| Formula | Symmetry | Case | Theory | Remark | Result | experimental value |
|---|---|---|---|---|---|---|
| Li8HfO6 | R-3 | at 3 GPa | HSE06@PBE | - | calculated smallest direct gap 7.676 eV | - |
| WMoSi$_4$ | No. 3 | -1.6% (001) biaxial strain | PET-OMAD-S (machine-learned potential) | - | energy relative to the unstrained cell 10.08 meV/atom; mean in-plane stress, positive in tension -7.801 GPa | - |
| ZnBi$_2$O$_6$ | No. 31 | - | HSE06 hybrid DFT | - | calculated smallest direct gap 0.652 eV | ZnBi2O6 (P42/mnm): band gap 1.8 eV (approximate, n-type conducting) |
| Pb5SSeTe3 | I4mm, no. 107 | under uniaxial strain of -0.8% in the [001] direction | HSE06 hybrid DFT | - | calculated band gap 0.88 eV | - |
| Hf$_2$Ni$_2$Sn | No. 127 | uniaxial strain ε = +0.75% along [100] | GGA-PBE | - | volume 17.0 Å³/atom | - |
| Sr3ZrOsO7 | I4mm | - | SevenNet-0 (machine-learned potential) | - | elastic constant C44 47.96 GPa; Poisson's ratio (Hill average) 0.315; longitudinal speed of sound in a polycrystal 5.749 km/s; transverse speed of sound in a polycrystal 2.991 km/s; elastic Debye temperature 406.9 K | - |
| Ni3Ag3Sn2 | Amm2 | - | MACE-MPA-0 (machine-learned potential) | - | energy of formation 0.05 eV/atom | - |
| manganese aluminium boride MAB phase | No. 65 | uniaxial strain ε = +1.2% along [100] | GGA-PBE | - | lattice constant a 2.928 Å; lattice constant b 11.01 Å; lattice constant c 2.825 Å; density 5.779 g/cm³; mean distance to the nearest neighbour 2.012 Å; shortest distance from B to its first shell of neighbours 1.751 Å | Mn2AlB2 (Cmmm): a = 2.92, b = 11.08, c = 2.89 Å (diffraction, on the paper's own axes) |
| In$_3$Al$_2$As$_3$Bi$_2$ | No. 160 | - | PET-OMat-S (machine-learned potential) | - | bulk modulus 43 GPa | - |
| EuV6Ge6 | P6/mmm | - | PBE+U | - | largest spin moment on one atom 6.600 μB | - |
| FePt$_2$Ni | No. 123 | - | SevenNet-0 (machine-learned potential) | - | volume 13.6 Å³/atom | - |
| PtPdSi | No. 156 | - | TPSS | - | calculated band gap 0.00 eV | - |
| Ge$_3$C | No. 156 | - | DFT-LDA | without LO-TO splitting | top optical phonon 627 cm-1 | - |
| β-Ge3N4 | P63/m | - | BLYP | doubtful | hole mass (harmonic mean over directions) 7.779 m_e | - |
| Sc$_2$GaAl$_3$N$_6$ | No. 8 | uniaxial strain ε = +2% along [001] | DFT-LDA | doubtful | hole mass (harmonic mean over directions) 4.136 m_e | - |
| Ge2SiP3 | - | sheet, +4.5% biaxial strain in its plane | GGA-PBE | - | energy relative to the unstrained cell 36.47 meV/atom; mean in-plane stress, positive in tension 3.760 N/m | - |